{"formula": "chalcocyanite (copper(II) sulfate)", "lab value": "volume 11.27 Å³/atom (100 K, diffraction)", "xc": "r2SCAN+D3", "volume [Å³ per atom]": 11.2}